crystal; space group; system; theory; remark; result; experiment
Sc3Sb2Se; Immm; -2.4% strain applied along the [100] axis; GGA-PBEsol; -; lowest optical phonon at the zone centre (negative if imaginary) 57.40 cm⁻¹; -
HSbS2; C2/m; -; vdW-DF3-opt1; -; formation energy -0.3 eV/atom; -
RbAgTiF6; P312; -; r2SCAN meta-GGA; -; "mean electronic relative permittivity 2.177; long-wavelength refractive index (mean over directions) 1.476"; -
manganese orthovanadate; P-1; at the lattice parameters of Zn3V2O8; GGA-PBEsol; -; lowest optical phonon at the zone centre (negative if imaginary) -52.80 cm⁻¹; -
Ag2B2TeS2Se; C2; -; HSE06 hybrid DFT; -; formation energy -0.2 eV/atom; -
CdSn3O4; Amm2; +2% biaxial strain in the (001) plane, other dimensions held; rVV10; -; lowest optical phonon at the zone centre (negative if imaginary) 63.27 cm⁻¹; -
Zn3AgCu2; P4/mmm; -; r2SCAN meta-GGA; doubtful; Drude plasma energy (along c) 8.917 eV; -
K2HgBr3Cl; Cm; -; HSE06 hybrid DFT; -; volume 34 Å³/atom; -
HfZrIr2As2; P-4m2; -; r²SCAN+rVV10; -; calculated band gap 0.3 eV; -
Cd2Cl3Br; Pmm2; -; GLLB-SC; -; calculated smallest direct gap 4.534 eV; -
In3VNi2Se6; P-62m; -; r2SCAN meta-GGA; -; "density 6.191 g/cm³; mean distance to the nearest neighbour 2.571 Å; lattice constant a 5.873 Å; lattice constant c 8.858 Å; mean distance from V to its 6 nearest neighbours 2.437 Å; mean distance from Ni to its 6 nearest neighbours 2.452 Å"; -
MoRu3; P6_3/mmc; at the lattice parameters of MoCo3; PBEsol+DMFT; -; "largest lasting moment of a d shell in the paramagnet 0.085 μB; largest instantaneous moment of a d shell 1.722 μB; mass enhancement of the quasiparticles 1.120"; -
InScGaY2N5; Cm; -; r²SCAN+D3(BJ); -; electron effective mass 0.34 m_e; -
BaGa3In; Fmm2; -; r2SCAN meta-GGA; -; calculated band gap 0.0 eV; -
CdGa4P4Se; R3m; -0.5% uniaxial strain along [0001]; r²SCAN+SOC; -; "energy relative to the unstrained cell 0.263 meV/atom; uniaxial stress, positive in tension -0.774 GPa"; -
BaCuSi; P6_3/mmc; -; GGA-PBEsol; -; resistivity at 300 K 30 μΩ cm; -
Zr3Sb; Pmmn; -; r2SCAN meta-GGA; -; formation energy -0.4 eV/atom; -
BaHSBr; P6_3mc; at the lattice parameters of BaHSI; r²SCAN+D3(BJ)-ATM; -; "lowest optical phonon at the zone centre (negative if imaginary) 27.48 cm⁻¹; mean electronic relative permittivity 2.865; long-wavelength refractive index (mean over directions) 1.693; birefringence (extraordinary less ordinary index) -0.088"; -
HfTiBS; P-3m1; -; MACE-MPA-0 (machine-learned potential); -; "elastic constant C44 113.6 GPa; Poisson's ratio (Hill average) 0.228; longitudinal speed of sound in a polycrystal 6.172 km/s; transverse speed of sound in a polycrystal 3.663 km/s; elastic Debye temperature 493.5 K"; -
MgZn3STe3; Pmm2; -; r2SCAN meta-GGA; -; mean distance from Zn to its 4 nearest neighbours 2.597 Å; -
YTiBr2Cl4; P1; -; r²SCAN+D3(BJ)-ATM; -; "largest spin moment on one atom 0.866 μB; energy of mixing from YBrCl2 and TiBrCl2 in the P1 structure 10.89 meV/atom"; -
zirconium nitride; P-62m; biaxial ε∥ = +1.2%, (0001) plane; r2SCAN meta-GGA; -; strain normal to the (0001) plane -0.582 %; -
SrOBr; C2/m; under 6 GPa pressure; DFT-LDA; -; lowest optical phonon at the zone centre (negative if imaginary) 92.81 cm⁻¹; -
Cu3Au-type CrPt3; -; -; GGA-PBEsol; -; lowest optical phonon at the zone centre (negative if imaginary) 124.4 cm⁻¹; -
aluminum monoselenide; R3m; -; r²SCAN+rVV10; -; calculated band gap 1.5 eV; -
Fe6Co4MnNi; C2/m; -; PET-OMat-S (machine-learned potential); -; bulk modulus 162 GPa; -
SrAg5; F-43m; at 0.5 GPa; r2SCAN meta-GGA; -; volume 21 Å³/atom; SrAg5 (P6/mmm) at ambient pressure: volume = 21.29 Å³/atom (diffraction)
Rb3SbF6; R3; -; HSE06 hybrid DFT; -; calculated band gap 5.9 eV; -
SrAu2Sn; R-3m; -; r2SCAN meta-GGA; -; formation energy -0.6 eV/atom; -
wurtzite ZnO; P63mc; +1% uniaxial strain along [1-100], other dimensions held; HISS; without LO-TO splitting; highest zone-center phonon 568 cm-1; ZnO (P63mc): highest zone-centre phonon = 552 cm⁻¹ (the silent B1 mode, at 10 K, by inelastic neutron scattering, on a single crystal)
CaAl2PtPb; Fmm2; -; r2SCAN meta-GGA; -; "lattice constant a 6.009 Å; lattice constant b 6.027 Å; lattice constant c 12.02 Å; density 7.577 g/cm³; mean distance to the nearest neighbour 2.703 Å; mean distance from Ca to its 16 nearest neighbours 3.502 Å"; -
MgAl2HfO6; R3; -; r²SCAN+D3(BJ)-ATM; doubtful; hole mass (harmonic mean over directions) 1.141 m_e; -